Computed values

Calculations on ordered CdTe₀.₅Se₀.₅ in P-4m2 with Stillinger-Weber (force field) yield a cell volume per atom of 30.7 Å^3/atom. With Stillinger-Weber (force field), we obtain for Zn₆SeTe₅ in P3m1 a cell volume per atom of 27.4 Å^3/atom. Calculations on h-ScN with rev-vdW-DF2 yield a cell volume per atom of 13.4 Å^3/atom. When ScN (Fm-3m) is measured, the volume is 11.39 Å³/atom (diffraction). With DFT (PBE), we obtain for ScTaO₄ in Cmc2₁ (-1.2% strain applied along the [100] axis) a cell volume per atom of 13.0 Å^3/atom. With PET-MAD-S 1.6 (machine-learned potential), we obtain for WMoAl10 in P312 (-0.5% uniaxial strain along [1-100]) a cell volume per atom of 15.0 Å^3/atom. Calculations on GaAlNSb in Pmm2 with DFT (PBE) yield a cell volume per atom of 18.9 Å^3/atom. Calculations on niccolite (NiAs) with DFT (PBE) yield a cell volume per atom of 14.6 Å^3/atom. As measured, it has a volume of 14.07 Å³/atom (diffraction). Calculations on Sn₄ZnS₅ in I4/mmm (pressurized to 3 GPa) with r2SCAN+rVV10 yield a cell volume per atom of 22.4 Å^3/atom. Calculations on half-Heusler ScNiBi with DFT-LDA yield a cell volume per atom of 19.0 Å^3/atom. Calculations on V2MnFe in P4/mmm with DFT (PBEsol) yield a cell volume per atom of 11.4 Å^3/atom. Calculations on HfPtSe4 in P2/m (+1.2% biaxial strain in the (100) plane) with SevenNet-0+D3(BJ) (machine-learned potential) yield a cell volume per atom of 21.9 Å^3/atom. With optB88-vdW, we obtain for ordered Ta₀.₅Nb₀.₅C in Pmm2 a cell volume per atom of 11.7 Å^3/atom. Calculations on Al2AsP in P-4m2 (-1% uniaxial strain along [110]) with DFT (PBE) yield a cell volume per atom of 22.1 Å^3/atom. With DFT-LDA, we obtain for NbW2MoS8 in P-6m2 a cell volume per atom of 17.2 Å^3/atom. With DFT (PBEsol), we obtain for NaSn₂As₂ in R-3m (ε_biax = -1.5% in the (0001) plane) a cell volume per atom of 24.9 Å^3/atom. Measurements on unstrained NaSn2As2 (R-3m) find a volume of 25.55 Å³/atom (diffraction). Calculations on TiWO₅ in Pm (pressurized to 5 GPa) with PET-OMat-S (machine-learned potential) yield a cell volume per atom of 12.0 Å^3/atom.